Within MS2, SnGeSi2O8 [Immm] is found to have an energy of formation of -2.25 eV per atom.
Within vdW-DF2, Fe4Si3Ge [Im-3m] is found to have a volume of 11.6 Å³ per atom.
Cd3STe2 [P63mc] was studied in r²SCAN (remark: without LO-TO splitting), where its top optical phonon equals 281 cm⁻¹.
Within GGA-PBEsol, RbMgCl3 [Pm-3m] (+1% biaxial strain in the (110) plane) is found to have an energy relative to the unstrained cell of 0.888 meV/atom and a mean in-plane stress, positive in tension of 0.668 GPa.
HfGeS4 [I4_1/a] was studied in r²SCAN, where its lowest optical phonon at the zone centre (negative if imaginary) equals 85.31 cm⁻¹.
MgZn2Cl6 [C2/m] was studied in rVV10, where its bulk modulus equals 27 GPa.
Within GGA-PBEsol, Ba6ZrSe2S6 [Fm-3m] is found to have an energy of mixing from Ba6ZrS8 and Ba6ZrSe8 in the Fm-3m structure of 15.77 meV/atom, a Poisson's ratio (Hill average) of 0.261, a longitudinal speed of sound in a polycrystal of 4.200 km/s, a transverse speed of sound in a polycrystal of 2.388 km/s and an elastic Debye temperature of 246.6 K.
Within PET-OMat-S (machine-learned potential), WMoSi2C4 [P3m1] (+2% uniaxial strain along [0001], other dimensions held) (remark: without LO-TO splitting) is found to have a top optical phonon of 759 cm⁻¹.
Within GGA-PBEsol, GaPOS3 [P1] (+2.4% uniaxial strain along [001]) is found to have a volume of 20.9 Å³ per atom.
Zn2Ga3AlO8 [R-3m] (+3% biaxial strain in the (0001) plane) was studied in r²SCAN, where its static permittivity equals 11.4.
hexagonal diamond silicon [P6_3/mmc] was studied in HSE, where its theoretical smallest direct gap equals 1.722 eV. Measurements on Si (phase not stated) find a smallest direct gap of 3.4 eV (4 K).
Ti3Bi2 [R-3m] was studied in LDA, where its volume equals 20.1 Å³ per atom.
Within SOGGA, Ca3AlO [Pm-3m] (-1% uniaxial strain along [110]) (remark: doubtful: the k-mesh, or the interpolation on it, may be too coarse) is found to have an energy relative to the unstrained cell of 0.754 meV/atom and a uniaxial stress, positive in tension of -0.976 GPa.
Within WC+SOC, rock salt cadmium oxide (on the lattice of CaO) is found to have a density of states within about 0.2 eV of the Fermi level of 0.276 states/eV per atom and a mean Fermi velocity of 2.233 10⁵ m/s.
Na2TiSe3 [Imm2] (on the lattice of Ag2TiSe3) was studied in GGA-PBEsol, where its theoretical band gap equals 1.54 eV.
Within MS2, YRuGa5 [P4/mmm] is found to have a volume of 17.8 Å³ per atom.
CePdAs [P6_3/mmc] was studied in LDA, where its density of states within about 0.2 eV of the Fermi level equals 3.313 states/eV per atom, its spin polarisation near the Fermi level equals 76.31 % and its largest spin moment on one atom equals 0.778 μB.
Within BEEF-vdW, KTlTe2 [I4/mcm] is found to have a shear modulus (Hill average) of 8.52 GPa, a Young's modulus (Hill average) of 21.67 GPa, an elastic constant C11 of 26.37 GPa, an elastic constant C12 of 11.60 GPa, an elastic constant C13 of 7.12 GPa and an elastic constant C33 of 39.19 GPa.
CaZrPd2 [P4/mmm] was studied in optB88-vdW (remark: doubtful), where its mean Fermi velocity equals 4.246 10⁵ m/s.
BaSrCu [I4mm] was studied in PET-MAD-S 1.6 (machine-learned potential), where its energy of formation equals 0.06 eV per atom.
Within LDA, CsLi3Br4 [Pm-3m] is found to have a mean electron mass of 0.37 electron masses.
Within r²SCAN+D3(BJ), NaAlI4 [I-4] (remark: doubtful: it relaxed to a cell whose proportions differ from the given one's by over 8%) is found to have a volume of 44.2 Å³ per atom. When NaAlI4 (Pnma) is measured, the volume is 41.29 Å³/atom (diffraction).
Ti5NbC2N4 [Amm2] was studied in optB86b-vdW, where its density of states within about 0.4 eV of the Fermi level equals 0.475 states/eV per atom.
Within BLYP, HfZrSbN [P-6m2] is found to have a density of states within about 0.2 eV of the Fermi level of 0.403 states/eV per atom.
Within r²SCAN+SOC, blue gold (AuIn2) (+1.6% uniaxial strain along [111]) is found to have a density of states within about 0.2 eV of the Fermi level of 0.329 states/eV per atom, a mean Fermi velocity of 11.39 10⁵ m/s and a uniaxial stress, positive in tension of 0.650 GPa.
Rh4Pt [I4/m] was studied in r²SCAN, where its density of states within about 0.2 eV of the Fermi level equals 1.385 states/eV per atom.
Y4PAsBiSb [P2/m] was studied in MACE-MPA-0 (machine-learned potential), where its volume equals 27.1 Å³ per atom.
Within BLYP, MgY2ScAs [P4/mmm] (remark: without LO-TO splitting) is found to have a top optical phonon of 355 cm⁻¹.
CdSnO3 (cadmium metastannate) [P2_1/m] was studied in MACE-MPA-0 (machine-learned potential), where its lowest optical phonon at the zone centre (negative if imaginary) equals 45.15 cm⁻¹.
Within evGW@r²SCAN, Na2LiO3 [Cm] is found to have a theoretical band gap of 6.11 eV.
Within r²SCAN, Ti2In2N [R-3m] is found to have a volume of 16.5 Å³ per atom.
Within GGA-PBEsol, YScIn2N4 [C2/m] (+2.4% biaxial strain in the (001) plane, other dimensions held) (remark: without LO-TO splitting) is found to have a top optical phonon of 550 cm⁻¹.